[PBE+D3] ordered AlSe0.5S0.5 [R3m, rhombohedral] (remark: without LO-TO splitting): ω_max(Γ) = 477 cm^-1
[PBEsol] germanium monosulfide, ultrathin sheet, +2.4% uniaxial strain in its plane, at right angles to a shortest lattice vector (remark: without LO-TO splitting): ω_max(Γ) = 336 cm^-1
[PBEsol] rock-salt yttrium phosphide [Fm-3m, cubic] (remark: without LO-TO splitting): ω_max(Γ) = 257 cm^-1
[SevenNet-0 (machine-learned potential)] V4RuCo [P4/mmm, tetragonal] (remark: without LO-TO splitting): ω_max(Γ) = 228 cm^-1
[PBEsol] AlCuAg [P3m1, trigonal], at 6 GPa (remark: without LO-TO splitting): ω_max(Γ) = 322 cm^-1
[SevenNet-l3i5 (machine-learned potential)] ordered Ta0.5Nb0.5C [P-6m2, hexagonal], +1.6% biaxial strain in the (0001) plane (remark: without LO-TO splitting): ω_max(Γ) = 595 cm^-1
[r2SCAN] ordered SnS0.5Se0.5, ultrathin sheet (remark: without LO-TO splitting): ω_max(Γ) = 283 cm^-1
[SCAN] rock-salt HfN [Fm-3m], at 1.5 GPa (remark: without LO-TO splitting): ω_max(Γ) = 494 cm^-1
[MACE-MPA-0 (machine-learned potential)] MgAs2O5 [Cmcm, orthorhombic] (remark: without LO-TO splitting): ω_max(Γ) = 678 cm^-1
[PET-OMat-S (machine-learned potential)] PtCoFe2 [R3m, rhombohedral] (remark: without LO-TO splitting): ω_max(Γ) = 262 cm^-1
[PET-OMat-S (machine-learned potential)] Al2GaN2Sb [P21, monoclinic] (remark: without LO-TO splitting): ω_max(Γ) = 628 cm^-1
[PBEsol] wurtzite AlP [P63mc], at 0.5 GPa (remark: without LO-TO splitting): ω_max(Γ) = 436 cm^-1
[PBEsol] Mg2AsI [R3m], +1.5% uniaxial strain along [11-20] (remark: without LO-TO splitting): ω_max(Γ) = 343 cm^-1
[PBEsol] PbTiSr2O6 [Fm-3m, cubic], on the lattice of Ba2TiPbO6 (remark: without LO-TO splitting): ω_max(Γ) = 727 cm^-1
[SCAN] 3C-SiC [F-43m], -1% uniaxial strain along [001] (remark: without LO-TO splitting): ω_max(Γ) = 795 cm^-1 [experiment: unstrained SiC (3C (zinc blende), F-43m): highest zone-centre phonon = 797.5 cm⁻¹ (292 K, FTIR reflectance)]
[Stillinger-Weber (force field)] ordered ZnS0.2Se0.4Te0.4 [R3m, rhombohedral] (remark: without LO-TO splitting): ω_max(Γ) = 417 cm^-1